When NbPCl in P6̄m2 (at 6 GPa) is calculated with vdW-DF-C09, the mean atomic volume is 17.1 Å³ per atom. We ran GGA-PBE on WMoO₆ in P4/mmm and found that its mean atomic volume is 14.0 Å³ per atom. When PdNi in P3̄m1 is calculated with GGA-PBE, the mean atomic volume is 13.4 Å³ per atom. When WMo₃S₈ in P6̄m2 is calculated with GFN1-xTB (tight binding) (remark: doubtful: it relaxed to a cell whose proportions differ from the given one's by over 8%), the mean atomic volume is 17.6 Å³ per atom. When Zn₂SnGeO₆ in R3 (+1% uniaxial strain along [0001]) is calculated with DFT-LDA, the mean atomic volume is 10.4 Å³ per atom. We ran GGA-PBE on 2H-gallium(III) phosphide and found that its mean atomic volume is 21.3 Å³ per atom. Experiment gives GaP (F-43m) a volume of 20.24 Å³/atom (diffraction). We ran PBE+D4 on Al2SeS in R3m (+1.2% biaxial strain in the (0001) plane) and found that its mean atomic volume is 23.1 Å³ per atom. When Nb₃CP₂ in P3̄m1 is calculated with GGA-PBEsol, the mean atomic volume is 14.2 Å³ per atom. We ran PET-OMat-S (machine-learned potential) on Hf₂CrN₃ in P3̄m1 (remark: not the ground state) and found that its mean atomic volume is 10.6 Å³ per atom. When LaYAl₂O₆ in R32 (-1% biaxial strain in the (0001) plane) is calculated with PET-MAD-S 1.6 (machine-learned potential), the mean atomic volume is 10.4 Å³ per atom. When tungsten disulphide in P6₃/mmc (+1% biaxial strain in the (0001) plane) is calculated with PBE+D3(BJ), the mean atomic volume is 17.7 Å³ per atom. Experiment gives unstrained WS2 (P63/mmc) a volume of 17.68 Å³/atom (diffraction). When SbNbO4 in Pna21 (-0.5% biaxial strain in the (001) plane) is calculated with GGA-PBEsol, the mean atomic volume is 13.3 Å³ per atom. Measurements on unstrained SbNbO4 (Pna21) find a volume of 13.47 Å³/atom (diffraction). We ran GGA-PBE on Ba2AlTaO6 in P4/mmm and found that its mean atomic volume is 13.3 Å³ per atom. When Ge5Si3 in P3m1 is calculated with GGA-PBEsol, the mean atomic volume is 21.6 Å³ per atom. When InGa2N3 in Cm (+1% biaxial strain in the (100) plane) is calculated with GGA-PBE, the mean atomic volume is 13.3 Å³ per atom. We ran GGA-PBEsol on BaPbFeBiO₆ in F4̄3m (spins ferromagnetic) and found that its mean atomic volume is 13.8 Å³ per atom. When SiGe in P3m1 (+0.8% biaxial strain in the (0001) plane) is calculated with PET-OMAD-S (machine-learned potential), the mean atomic volume is 21.5 Å³ per atom. We ran MACE-MPA-0 (machine-learned potential) on Li3Ag3PAs in P3m1 and found that its mean atomic volume is 17.2 Å³ per atom. When lead dibromide in Cmce (+1% biaxial strain in the (001) plane) is calculated with r²SCAN+rVV10, the mean atomic volume is 36.4 Å³ per atom. As measured, unstrained PbBr2 (Pnma) has a volume of 30.32 Å³/atom (diffraction). We ran MACE-MPA-0+D3(BJ) (machine-learned potential) on NaCaIn₃P₄ in P4̄3m and found that its mean atomic volume is 26.2 Å³ per atom. We ran r2SCAN meta-GGA on MoSiC2 in P3m1 (at 12 GPa) and found that its mean atomic volume is 11.0 Å³ per atom. We ran rev-vdW-DF2 on TaWS₄ in P6̄m2 (-1% biaxial strain in the (0001) plane) and found that its mean atomic volume is 18.4 Å³ per atom. We ran GGA-PBEsol on Ga₂Al₄NAs₅ in P3m1 and found that its mean atomic volume is 20.9 Å³ per atom. When InVP2Cl2 in P-6m2 is calculated with vdW-DF-cx, the mean atomic volume is 21.7 Å³ per atom. We ran GFN1-xTB (tight binding) on CoNiSi₂ in Pmn2₁ and found that its mean atomic volume is 12.8 Å³ per atom. We ran PET-OMAD-S (machine-learned potential) on MgZn3S4 in P3m1 and found that its mean atomic volume is 20.0 Å³ per atom. We ran GGA-PBEsol on zincblende barium sulphide and found that its mean atomic volume is 42.0 Å³ per atom. Experiment gives BaS (Fm-3m) a volume of 32.58 Å³/atom (diffraction). We ran SevenNet-l3i5 (machine-learned potential) on Fe2PdMn in P3m1 (+1% biaxial strain in the (0001) plane) (remark: not the ground state) and found that its mean atomic volume is 11.9 Å³ per atom. When La3YAl4O12 in Im-3m is calculated with GGA-PBEsol, the mean atomic volume is 10.5 Å³ per atom. When MnCoSi in Pnma is calculated with GGA-PBEsol, the mean atomic volume is 11.4 Å³ per atom. Measurements on it find a volume of 12.27 Å³/atom (diffraction). When La₂MoN₂O₂ in P6̄m2 (at 5 GPa) is calculated with GGA-PBEsol, the mean atomic volume is 14.4 Å³ per atom. When aluminum nitride is calculated with PBE+D3, the mean atomic volume is 10.4 Å³ per atom. In the lab, it shows a volume of 10.43 Å³/atom (diffraction).